DFT results

[PET-OMat-S (machine-learned potential)] rhombohedral ordered Sn0.1Si0.4Ge0.5 [No. 160]: formation energy = 0.06 eV/atom
[SevenNet-0 (machine-learned potential)] trigonal Sr2ZrHfS6 [No. 164]: formation energy = -1.66 eV/atom
[rVV10] tetragonal ordered MnS0.5Se0.5 [No. 99]: formation energy = -0.55 eV/atom
[RPBE] rhombohedral Pt3Zn3Ge2 [No. 160]: formation energy = -0.22 eV/atom
[PET-OMAD-S (machine-learned potential)] hexagonal YGaSn [No. 189]: formation energy = -0.59 eV/atom
[PBE] WC-type niobium mononitride: formation energy = -1.14 eV/atom; vs experimental value: NbN (phase not stated): formation enthalpy = -235.1 kJ/mol (298 K)
[SCAN] tetragonal Pb3Hg3S2Se4 [No. 99] (remark: doubtful: it includes the strain energy of another functional's geometry): formation energy = -0.27 eV/atom
[PBE+U] rhombohedral Gd2SmRh9 [No. 166]: formation energy = -0.52 eV/atom
[PBE] tetragonal HfZrCrN3 [No. 107]: formation energy = -1.26 eV/atom
[PBEsol] orthorhombic Ba2LaTaO6 [No. 25]: formation energy = -3.07 eV/atom
[PBEsol] Pb3C5 [P3m1]: formation energy = 1.44 eV/atom
[r²SCAN] GaSe [Fm-3m] (remark: doubtful: it includes the strain energy of another functional's geometry): formation energy = -0.42 eV/atom; vs experimental value: GaSe (phase not stated): formation enthalpy = -0.824 eV/atom (298 K)
[PBEsol] orthorhombic HfNb3O8 [No. 21]: formation energy = -2.81 eV/atom
[MS2] hexagonal HfC (hafnium monocarbide) [No. 186] (remark: doubtful: it includes the strain energy of another functional's geometry): formation energy = -0.35 eV/atom; vs experimental value: HfC (Fm-3m): formation enthalpy = -208 kJ/mol (298 K)
[PBE+D3(BJ)] tetragonal AlPO4 (aluminum orthophosphate) [No. 121]: formation energy = -2.35 eV/atom; vs experimental value: AlPO4 (phase not stated): formation enthalpy = -1733.8 kJ/mol, or -2.9949 eV/atom (single crystal, 298 K)
[PBE] tetragonal La2RuScO6 [No. 123] (remark: doubtful: it includes the strain energy of another functional's geometry): formation energy = -2.67 eV/atom
[SevenNet-l3i5 (machine-learned potential)] orthorhombic Pt3Cu3SnSb [No. 25]: formation energy = -0.18 eV/atom
[WC] rhombohedral InAlO3 [No. 155] (remark: doubtful: it includes the strain energy of another functional's geometry): formation energy = -2.27 eV/atom
[PBEsol] CoPtNi3Al3 [Pm]: formation energy = -0.56 eV/atom
[SevenNet-0 (machine-learned potential)] rhombohedral Y3ScO6 [No. 146]: formation energy = -3.54 eV/atom
[PBEsol] tetragonal Ca2LaGeP [No. 99]: formation energy = -0.45 eV/atom
[PBE+U] monoclinic HgNiAs2O7 [No. 15]: formation energy = -1.40 eV/atom
[PBE] monoclinic ZrPtPd2Ge2 [No. 10]: formation energy = -0.51 eV/atom
[PET-MAD-S 1.6 (machine-learned potential)] cubic Cs2CdHgF6 [No. 225]: formation energy = -2.49 eV/atom
[PBE] orthorhombic Al3B5Si [No. 38]: formation energy = 0.17 eV/atom
[r2SCAN+D3(BJ)] rhombohedral BiSb3Se3Te3 [No. 160]: formation energy = -0.25 eV/atom
[PBE] orthorhombic RbC8 (rubidium graphite) [No. 70]: formation energy = -0.15 eV/atom; vs experimental value: formation enthalpy = -47.8 kJ/mol
[r²SCAN] trigonal AgScO2 [No. 156]: formation energy = -2.10 eV/atom
[PBE+D3(BJ)] tetragonal K5Sr2Bi3 [No. 139] (remark: doubtful: it includes the strain energy of another functional's geometry): formation energy = -0.55 eV/atom
[r²SCAN] tetragonal Be3CdO4 [No. 121]: formation energy = -2.31 eV/atom
[PET-OMat-S (machine-learned potential)] rhombohedral In4NPSb2 [No. 160]: formation energy = 0.13 eV/atom
[r²SCAN] rhombohedral MgZnSn2O6 [No. 146] (remark: doubtful: it includes the strain energy of another functional's geometry): formation energy = -2.08 eV/atom